cubic Ag32CrSc31 (No. 229) by GGA-PBEsol -> volume per atom 19.2 A^3/atom
CaAg10Al2 (C2/m) by r²SCAN -> volume per atom 18.3 A^3/atom
rhombohedral AlCdSSb (No. 160), substitutional hafnium on the cadmium site by the study of a defect in HSE06 (with r²SCAN+rVV10's lattice and size correction) -> distance of the deepest charge transition level from the closer band edge, calculated with HSE06 0.43 eV
NbGaGe (Fdd2), (110) surface by RPBE (remark: on (110), next to Ga, Ge and Nb) -> RPBE energy of N2 fragments coadsorbed on neighboring sites -0.84 eV
Ba3SrTa2O9 (P63/mmc) by r²SCAN -> density ρ 6.70 g cm⁻³, energy relative to competing phases 15 meV/atom, cohesive energy of the solid 6.55 eV per atom
MgHg2Te3 (Cc) by r²SCAN+rVV10 -> density ρ 6.53 g cm⁻³, energy relative to competing phases 14 meV/atom, cohesive energy of the solid 2.24 eV per atom
Heusler InMgNi2 by r²SCAN -> formation enthalpy -0.18 eV per atom
cubic GaO6Sc3 (No. 206) by GGA-PBEsol -> volume per atom 11.3 A^3/atom
tetragonal C4Ta3Zr (No. 139) by LDA -> formation enthalpy -0.76 eV per atom
tetragonal Cu3O4V (No. 121) by HSE -> calculated bandgap energy 1.82 eV [experiment: optical gap = 1.17 eV (roughly, at an unstated temperature, by diffuse reflectance, on a powder)]
SrMgO2 (P3121) by r²SCAN -> formation enthalpy -2.85 eV per atom
monoclinic N4YZr4 (No. 12), (3 1 -2) surface by the study of adsorption in HSE06 (starting from r²SCAN's structures) -> ΔE_H* (HSE06) -0.72 eV, ΔE_Cl* (HSE06) -2.50 eV, hydrogen adsorption energy minus chlorine adsorption energy with the HSE06 hybrid functional 1.77 eV
orthorhombic BNi3 (No. 62), (0 3 1) surface, no spin by LDA -> specific surface energy 2.83 J/m^2
tetragonal CuIn4Li (No. 140) by r²SCAN -> B_0 50 GPa
α-CN2Sr (No. 62) by HSE -> calculated direct gap E_g^dir 5.48 eV, calculated band gap with SOC 4.84 eV
triclinic BaGa2GeS6 (No. 1) by r²SCAN -> magnetic moment per atom 0.00 μB per atom